Computed values

NiSnO3 (R-3), (0001) surface | r²SCAN+U | ionization potential (IP) 6.0 eV
Ce2NiGe3 (P6/mmm) | r2SCAN (remark: the magnetic order is undecided) | site magnetic moment (max.) 0.96 μB | magnetisation μ_0M 0.19 T | absolute DOS spin polarization at E_F 44 %
U2PtAl3 (P6_3/mmc) | r2SCAN | V/N 19 Å³ per atom
AsTeSe2 (P1) | vdW-DF-cx | E_form 0.0 eV per atom
Ca7Ir16VO48 (P1), (010) surface | r2SCAN (remark: may be polar) | surface energy 0.9 J/m2
BiSiTe3 (P-31m) | G0W0 with spin-orbit coupling | calculated band gap 0.6 eV; vs observed: BiSiTe3 (R-3): band gap 0.25 eV (infrared absorption edge)
Cu2BeSiTe4 (I-4), start: HSE06 | GW (G₀W₀@HSE06) | calculated band gap 1.5 eV
Ag16In7SbB8S32 (P1), NSP calculation | HSE06 | calculated band gap 1.9 eV
Sr7Hf(BO3)6 (R-3) | HSE06 | E_form -3.0 eV per atom
BaCr2As2 (I4/mmm) | r2SCAN | bulk modulus K 55 GPa
LaBi3Te6 (P2_1/m) | G₀W₀@r²SCAN (with r²SCAN's spin-orbit coupling added) | calculated smallest direct gap from G0W0 with spin-orbit coupling 0.56 eV | calculated energy difference between the lowest direct and fundamental quasiparticle gaps (G₀W₀ including spin–orbit coupling) 0.13 eV
Ta5W4 (I4/mmm), (301) surface | r2SCAN | surface energy 3.0 J/m2
Fe2Co3Ga (P-3m1) | r2SCAN | spin polarization of the current (negative for minority spin) 99 % | lowest intraband plasma frequency over all polarization directions 4.52 eV | largest principal plasma frequency 5.68 eV | resistivity–mean free path product 15.4 10⁻¹⁶ Ω m² | product of bulk resistivity and mean free path along the most favourable axis 13.8 10⁻¹⁶ Ω m² | resistivity–mean free path product along the least favorable axis 20.4 10⁻¹⁶ Ω m²
LiScO2 (I4_1/amd) | r2SCAN | ρ 3.44 g/cm³ | ΔE vs. competing phases -67 meV per atom | atomization energy per atom 6.07 eV per atom
ThRuSiN (P4/nmm) | r2SCAN | E_form -1.2 eV per atom
Pb2Ti3O8 (C2/m), Co incorporated on the Ti sublattice | r²SCAN+rVV10, against HSE06's band edges | E_A − E_V 0.77 eV | ionization energy of the deepest defect level, measured from the nearer band edge 1.04 eV